Simulation summary

We ran MACE-MPA-0 (machine-learned potential) on ScTi2Co (P21/m) and found that its volume is 16.8 Å³ per atom.

When Zn4S2SeTe (P-4m2) is calculated with DD-RSH-CAM, the calculated energy gap is 2.22 eV.

When ordered RuSi0.5Ge0.5 (Fm-3m) (1 + 1 superlattice) is calculated with HSE06 hybrid DFT, the ΔEf is -0.61 eV per atom.

We ran DFT (PBEsol) on Mn2Rh2Co2AlGa (P-4m2) (2 + 2 superlattice) and found that its density of states within about 0.4 eV of the Fermi energy is 0.619 states/eV per atom, its spin polarisation near the Fermi level is 68.95 %, its largest atomic spin magnetic moment is 3.033 μB, its MAE per atom (> 0 for easy axis) is 0.001 meV/atom, its magnetocrystalline anisotropy energy per unit volume (positive values favor an easy axis) is 0.017 MJ/m³ and its orbital contribution to the magnetic moment of the most magnetic element is 0.027 μB.

When CaPbP2 (I-42d) is calculated with rSCAN, the calculated energy gap is 1.06 eV.

We ran HSE06 hybrid DFT on CrFeIr6 (P4/mmm) (1 + 1 superlattice) (remark: doubtful: it includes the strain energy of another functional's geometry) and found that its ΔEf is -0.15 eV per atom.

We ran DFT-LDA on a sheet of CaMgSbI (two layers, parallel, I over Sb) and found that its calculated energy gap is 1.57 eV.

When LaCoGe2Si (I4mm) is calculated with HSE06 hybrid DFT, the calculated energy gap is 0.00 eV.

When AgGaSeS (Pmm2) (1 + 1 superlattice) is calculated with DFT-LDA, the B0 is 73 GPa.

We ran DFT (PBEsol) on LiLuPdGe (F-43m) (remark: doubtful) and found that its orientationally averaged electronic relative permittivity εr,∞ is 22.34 and its orientationally averaged refractive index in the long-wavelength limit is 4.727.

When CaLaTeSe (P4mm) (4 + 4 superlattice) is calculated with HSE12, the calculated energy gap is 0.00 eV.

We ran rev-vdW-DF2 on HfTiTe4 (C2/m) and found that its density of states within about 0.4 eV of the Fermi energy is 0.453 states/eV per atom.

When Ru2P2SeS (P-1) (4 + 4 superlattice) is calculated with HSE06 hybrid DFT, the calculated energy gap is 1.08 eV.

We ran DFT-LDA on HgSnSe (Cmme) and found that its density of states within about 0.4 eV of the Fermi energy is 0.165 states/eV per atom.

We ran EAM (force field) on Co2Ni (Pnma) and found that its B0 is 179 GPa.

We ran HSE06 hybrid DFT on LiBaCaCuO4 (Pmmm) (1 + 1 superlattice) and found that its volume is 13.3 Å³ per atom.

When RhAl2Cu2 (P4/m) (1 + 1 superlattice) is calculated with LDA+SOC, the density of states within about 0.4 eV of the Fermi energy is 0.382 states/eV per atom.

We ran SCAN on Ni2BC (Amm2) (1 + 1 superlattice) and found that its ΔEf is 0.15 eV per atom.

When AgGaS2 (I-42d) is measured, the volume is 21.15 Å³/atom (diffraction). When silver thiogallate (P-4m2) is calculated with DFT (PBEsol), the volume is 20.9 Å³ per atom.

We ran TASK on LiTaO2 (P63/mmc) and found that its electron effective mass is 1.44 m₀.

We ran r2SCAN meta-GGA on BaSrMg2P2H2 (P3m1) (1 + 1 superlattice) and found that its electron effective mass is 0.44 m₀.

When Zr3Ti3CN2 (P31m) (1 + 1 superlattice) is calculated with DFT (PBEsol) (remark: doubtful), the total magnetic moment per atom is 0.06 Bohr magnetons per atom.

We ran DFT-LDA on RuSi2 (P4/mmm) and found that its volume is 14.0 Å³ per atom.

We ran r2SCAN+rVV10 on Ca2PN3 (Cmc21) and found that its calculated energy gap is 2.63 eV.